DFT results

At the hybrid DFT (HSE06) level, Sn6S5Te [C2/m] (remark: doubtful: it includes the strain energy of another functional's geometry) shows an E_form of -0.3 eV/atom. According to hybrid DFT (HSE06), PdSn2 [Fm-3m] has an E_form of -0.5 eV/atom. Experimentally, PdSn2 (I41/acd) has a formation enthalpy of -150 kJ/mol, or -0.518 eV per atom (at 300 K, by direct drop calorimetry).